When K$_3$CdFe$_2$F$_9$ (space group P4/mmm) is calculated with PBE+U, the magnetic moment per atom is 0.00 μB/atom.
When anatase HfO$_2$ is calculated with PBE, the formation energy from the elements is -3.55 eV per atom. Experiment gives HfO2 (phase not stated) a formation enthalpy of -271.1 kcal/mol (298 K).
When Hg$_3$Zn$_3$S$_5$Se (space group P3m1) is calculated with Stillinger-Weber (force field), the volume per atom is 22.9 A^3/atom.
We ran LDA on InCuSe (space group Cmme) and found that its volume per atom is 28.3 A^3/atom. Experiment gives InCuSe (F-43m) a volume of 16.16 Å³/atom (diffraction).
We ran PBEsol on TlPbCl2Br (space group Pmma) and found that its formation energy from the elements is -0.98 eV per atom.
When BaSrNI (space group R3m) is calculated with GLLB-SC (remark: doubtful), the directionally averaged hole effective mass (harmonic mean) is 8.823 m_e.
We ran PBEsol on Mn$_6$SiSnC$_2$ (space group P4/mmm) (+2.4% biaxial strain parallel to (001)) and found that its magnetic moment per atom is 0.59 μB/atom.
We ran r²SCAN on FeNiSn2 (space group P6/mmm) (remark: doubtful: it includes the strain energy of another functional's geometry) and found that its formation energy from the elements is -0.05 eV per atom.